Calculated properties

## B4SbP3 (space group P-43m)
PBE+D3(BJ) results
directional harmonic mean hole mass ⟨1/m<sub>h</sub>*⟩⁻¹: 0.284 m_e

## trigonal TiS<sub>2</sub> (titanium disulphide) (space group P-3m1, #164)
LDA results
average volume per atom: 17.3 Å³/atom
experiment: volume = 19.14 Å³/atom (diffraction)